DFT-PBE run on Ba2SI2 (space group Ibam), -1.5% uniaxial strain along [010] finished: atomic volume = 46 A^3/atom
DFT-r2SCAN run on SnRbI3 (space group Pm-3m) finished: atomic volume = 48 A^3/atom; vs experiment: SnRbI3 (Pnma): volume 41.84 Å³/atom (diffraction)
DFT-PBEsol run on AuLa2O4 (space group I4/mmm) finished: lattice parameter a = 4.141 Å, lattice parameter c = 12.26 Å, crystallographic density Dx = 8.508 g/cm³, mean NN distance = 2.255 Å
optB88-vdW run on Fe3VN (space group Pm-3m) (remark: doubtful) finished: density of states within about 0.2 eV of the Fermi energy = 1.050 states/eV per atom, spin polarization P close to the Fermi level = -4.83 %, maximum local spin moment = 1.632 Bohr magnetons
DFT-PBEsol run on Pb3ZrTi2O9 (space group Cmmm), at 7.5 GPa finished: atomic volume = 12 A^3/atom
DFT-PBEsol run on CuSbCl2I2 (space group P3m1), at 2 GPa finished: theoretical band gap Eg = 0.0 eV
DFT-PBE run on Tl2As2SnS6 (space group P-3), +1% uniaxial strain along [0001] finished: lattice parameter a = 6.759 Å, lattice parameter c = 7.569 Å, crystallographic density Dx = 4.823 g/cm³, mean NN distance = 2.479 Å, minimum first-shell coordination distance d_min of Tl = 3.211 Å, longest Tl–X distance (X = first-shell neighbor) = 3.630 Å; vs experiment: unstrained Tl2As2SnS6 (P-3): a = 6.706 Å (single crystal, 293 K, single-crystal X-ray diffraction); unstrained Tl2As2SnS6 (erniggliite, P-3): density 5.24 g/cm³ (X-ray density)
LDA (VWN) run on Al3Ag2Y (space group P6/mmm) finished: density of states within about 0.4 eV of the Fermi energy = 0.403 states/eV per atom
DFT (LDA) run on Se (space group C2/m) finished: atomic volume = 22 A^3/atom; vs experiment: Se (P21/c): volume 30.13 Å³/atom (diffraction)
DFT-PBEsol run on Pb2AsNbO6 (space group Pmm2) finished: atomic volume = 14 A^3/atom
MACE-MPA-0 (machine-learned potential) run on Cs4MgAs2Cl12 (space group R-3m), -0.5% biaxial strain in the (10-10) plane finished: strain energy = 0.137 meV/atom, avg. in-plane stress (+ = tension) = -0.138 GPa
DFT-PBEsol run on HfZrO4 (space group I41/a), +2.4% uniaxial strain along [001], other dimensions held finished: orientationally averaged effective hole mass (harmonic average) = 1.242 m₀, strain energy = 5.394 meV/atom, uniaxial normal stress (compression negative) = 6.854 GPa